[BEEF-vdW] La2RhPt3Pb4 in P-4m2 (remark: doubtful): DOS within ~0.2 eV of EF = 0.694 states/eV per atom
[vdW-DF-C09] MgLaNi2Ga2 in P-3m1, +2.4% biaxial strain in the (0001) plane, other dimensions held: DOS within ~0.2 eV of EF = 0.642 states/eV per atom, strain energy Es = 15.18 meV/atom, average in-plane stress (tensile positive) = 5.222 GPa
[LDA] D022 vanadium trialuminide: DOS within ~0.2 eV of EF = 0.250 states/eV per atom, mean Fermi velocity ⟨vF⟩ = 2.017 10⁵ m/s
[LDA] SrAg2Ga3 in P6/mmm: DOS within ~0.2 eV of EF = 0.290 states/eV per atom
[BLYP] NiAgSn2 in P21/m: DOS within ~0.2 eV of EF = 0.381 states/eV per atom
[r2SCAN] β-dichromium nitride, -2.4% axial strain in the [0001] direction: DOS within ~0.2 eV of EF = 0.952 states/eV per atom, strain energy Es = 3.838 meV/atom, σ_uniaxial (tensile > 0) = -5.992 GPa
[PBEsol] CuInSn in F-43m: DOS within ~0.2 eV of EF = 0.363 states/eV per atom, mean Fermi velocity ⟨vF⟩ = 11.74 10⁵ m/s
[HSE06] Rh7Zn in Fm-3m: DOS within ~0.2 eV of EF = 0.636 states/eV per atom, Voigt–Reuss–Hill shear modulus = 140.4 GPa, polycrystalline Young's modulus (Hill) = 358.2 GPa, elastic stiffness constant C11 = 404.5 GPa, elastic stiffness constant C12 = 197.1 GPa, elastic stiffness constant C44 = 171.9 GPa
[r2SCAN] dicopper tin trisulfide in Immm: DOS within ~0.2 eV of EF = 0.519 states/eV per atom
[LDA] full-Heusler MnCo2Si, ε_biax = -1.2% in the (001) plane: DOS within ~0.2 eV of EF = 0.419 states/eV per atom, mean Fermi velocity ⟨vF⟩ = 4.011 10⁵ m/s, spin polarization ratio near the Fermi energy = 36.58 %, largest single-site spin moment (m_max) = 2.835 μB, strain energy Es = 3.417 meV/atom, average in-plane stress (tensile positive) = -4.101 GPa; vs lab value: unstrained MnCo2Si (Heusler, Fm-3m): ordered moment 3.57 μB (for Mn)
[r²SCAN+D3(BJ)] TaSnSe4 in P-3m1: DOS within ~0.2 eV of EF = 0.355 states/eV per atom
[PBEsol] SrRuO3 in I4/mcm, at 4.5 GPa: DOS within ~0.2 eV of EF = 0.553 states/eV per atom, spin polarization ratio near the Fermi energy = -18.52 %, largest single-site spin moment (m_max) = 0.811 μB; vs lab value: SrRuO3 (Pnma) at ambient pressure: ordered moment 1.4 μB (for Ru, neutron powder diffraction)